Computed values

PBEsol gives a sheet of Cr2IBr5 (+2% biaxial strain in its plane) a net moment of 0.75 μB/atom.
PBE gives Fe9Pt2Ni in P4/mmm a net moment of 2.17 μB/atom.
LAK gives monoclinic HfRu$_2$NbO$_8$ in P2/m, No. 10 (remark: doubtful) a net moment of 0.25 μB/atom.
HSE06 predicts that MnSe in I-4m2 (-1% biaxial strain in the (110) plane) has a net moment of 0.00 μB/atom.
PBE gives Pb2ZrRuO6 in C2/m a net moment of 0.20 μB/atom.
LDA predicts that hexagonal CoIn$_2$TiO$_6$ in P-6m2, No. 187 has a net moment of 0.09 μB/atom.
SCAN gives trigonal Re$_2$S$_3$Se in P3m1, No. 156 a net moment of 0.00 μB/atom.
PBE gives monoclinic NbTi$_3$O$_8$ in C2/m, No. 12 ((001) in-plane biaxial strain of -0.75%) a net moment of 0.04 μB/atom.
PBEsol gives Ru4GeSi in P-6m2 a net moment of 0.19 μB/atom.
PBE+U predicts that trigonal CoVOF$_5$ in P3$_1$, No. 144 has a net moment of 0.38 μB/atom.
revTPSS predicts that rhombohedral InCo$_3$BiS$_2$ in R-3m, No. 166 has a net moment of 0.14 μB/atom.
PBE predicts that grattarolaite (Fe$_3$PO$_7$) ((0001) in-plane biaxial strain of -2.4%) (remark: not the ground state) has a net moment of 1.36 μB/atom.
PBEsol predicts that monoclinic Li$_2$NiTiS$_4$ in P2/m, No. 10 (+2% [001] uniaxial strain, lateral dimensions fixed) has a net moment of 0.04 μB/atom.
PBE gives trigonal RuRh$_2$Co$_3$ in P3m1, No. 156 a net moment of 0.86 μB/atom.
PBEsol predicts that calcite-type FeBO3 in R-3c has a net moment of 0.00 μB/atom.
r2SCAN gives hexagonal CeYIr$_6$B$_4$ in P6/mmm, No. 191 a net moment of 0.04 μB/atom.
LAK predicts that orthorhombic MnFeNi$_2$ in Pmmm, No. 47 has a net moment of 0.00 μB/atom.
LDA gives rhombohedral Ni$_3$TeO$_6$ in R3, No. 146 a net moment of 0.20 μB/atom.
PBEsol gives trigonal Co$_3$Ni$_4$Cu in P3m1, No. 156 ((10-10) in-plane biaxial strain of -3%) a net moment of 0.92 μB/atom.
r2SCAN gives cubic MnFCl in F-43m, No. 216 (remark: not the ground state) a net moment of 1.67 μB/atom.
revPBE gives hexagonal Ni$_3$Co$_3$Al$_2$ in P-6m2, No. 187 (in the Ir$_3$Co$_3$Al$_2$ lattice) a net moment of 0.59 μB/atom.
PBE predicts that cubic Ru$_2$FeV in Fm-3m, No. 225 has a net moment of 1.10 μB/atom.
r2SCAN predicts that cubic MnCo$_3$ in Pm-3m, No. 221 (remark: doubtful) has a net moment of 2.26 μB/atom. Experimentally, Co0.75Mn0.25 (alloy, Fm-3m) has a saturation moment per atom of 0.5 μB (magnetisation).
WC gives hexagonal LaRu$_3$Sn$_2$ in P6/mmm, No. 191 a net moment of 0.14 μB/atom.